Computed values

We ran r²SCAN on CsRbAuCl (F-43m) and found that its formation energy is -1.2 eV per atom.
We ran GGA-PBEsol on La4S4TeSe (C2/m) and found that its formation energy is -2.0 eV per atom.
We ran LDA on MgZn4Se5 (I-4) (remark: doubtful: it includes the strain energy of another functional's geometry) and found that its formation energy is -0.8 eV per atom.
When Hf4PdZn (Cmmm) is calculated with BLYP (remark: doubtful: it includes the strain energy of another functional's geometry), the formation energy is -0.4 eV per atom.
When TaVN2 (P-6) is calculated with HSE (remark: doubtful: it includes the strain energy of another functional's geometry), the formation energy is -1.2 eV per atom.
We ran optB88-vdW on ordered HfTe0.25Se0.75 (C2) (remark: doubtful: it includes the strain energy of another functional's geometry) and found that its formation energy is -1.0 eV per atom.
When Rb2NaGaI4 (P2/m) is calculated with PET-OMat-S (machine-learned potential), the formation energy is -1.2 eV per atom.
When ZrCuAl2 (P4/mmm) is calculated with OFR2, the formation energy is -0.4 eV per atom.
When hexagonal Ta2N (P-31m) is calculated with r2SCAN+SOC, the formation energy is -1.0 eV per atom. In experiments on Ta2N (P-31m), the formation enthalpy is -0.9352 eV/atom (298.15 K, combustion bomb calorimetry).
When RbLiCdTe2 (I-4m2) is calculated with GGA-PBEsol, the formation energy is -0.8 eV per atom.
We ran HSE on Al2Ru (P4/mmm) (remark: doubtful: it includes the strain energy of another functional's geometry) and found that its formation energy is -0.7 eV per atom.
We ran r2SCAN+SOC on In5NP2As2 (R3m) and found that its formation energy is -0.2 eV per atom.